Formula; Symmetry; System; experiment; Method; Remark; Result
Mo2S3Se; P3m1; -; -; MACE-MPA-0 (machine-learned potential); doubtful: it includes the strain energy of another functional's geometry; enthalpy of formation -0.78 eV per atom
LaPd2Si3; P6/mmm; -; -; r2SCAN meta-GGA; without LO-TO splitting; maximum zone-center phonon frequency (no LO-TO splitting) 332 1/cm
BaSr2Zr3O9; P4/mmm; -; -; mBJ; -; theoretical E_g^dir 4.614 eV
monoclinic HgZnS2; Cm; ε_biax = +1.6% in the (001) plane, all other strains zero; -; r2SCAN meta-GGA; -; electron band mass 0.10 mₑ
orthorhombic Ti2Pd3; Cmcm; sheared by +3.6% between the [010] and [001] axes; -; DFT (PBEsol); -; "mean NN distance 2.613 Å; minimum first-shell coordination distance d_min of Ti 2.592 Å; largest Ti–ligand distance in the first coordination shell 3.167 Å"
zinc-blende GaN; F-43m; +2.4% biaxial strain in the (001) plane, other dimensions held; unstrained GaN (zincblende, F-43m): band gap 3.3 eV (0 K, direct); r2SCAN meta-GGA; -; theoretical band gap E_g 1.78 eV
orthorhombic MnNiSSe; Pmc2_1; uniaxial strain ε = -1% along [100]; -; DFT (PBEsol); -; atomic volume 17.0 Å³/atom
trigonal HgTe; P3_221; -0.5% (0001) biaxial strain; unstrained HgTe (F-43m): volume 34.01 Å³/atom (diffraction); SevenNet-0 (machine-learned potential); -; atomic volume 33.0 Å³/atom